Q: What does PET-OMat-S (machine-learned potential) give for Ru<sub>2</sub>Co<sub>2</sub>PtNi [P4/mmm]?
A: The V/N is 12.8 Å3/atom.

Task: estimate the MACE-MPA-0 (machine-learned potential) result for CuIn [P6<sub>3</sub>/mmc] (under uniaxial strain of -3% in the [1-100] direction).
Answer: V/N 19.3 Å3/atom

Q: What does GGA-PBEsol give for Ag<sub>2</sub>InAuSn<sub>2</sub> [P-4m2]?
A: The V/N is 22.8 Å3/atom.

In the lab, CuYS2 (Pnma) shows a volume of 21.06 Å³/atom (diffraction).
Q: What does PET-MAD-S 1.6 (machine-learned potential) give for CuYS2 [Pnma]?
A: The V/N is 20.3 Å3/atom.

Task: estimate the r²SCAN+rVV10 result for Ca<sub>4</sub>RuN<sub>4</sub> [P-1].
Answer: V/N 15.0 Å3/atom

Task: estimate the vdW-DF-cx result for Ti<sub>2</sub>Mo<sub>2</sub>Se<sub>5</sub>Te<sub>3</sub> [P3m1] (+3% (0001) biaxial strain).
Answer: V/N 24.0 Å3/atom

Task: estimate the SevenNet-0 (machine-learned potential) result for CsInBr<sub>3</sub> [Imm2] (-4.5% (001) biaxial strain).
Answer: V/N 45.3 Å3/atom

Task: estimate the r²SCAN+SOC result for Ba2Zn4Al2SiGe [Amm2].
Answer: V/N 21.7 Å3/atom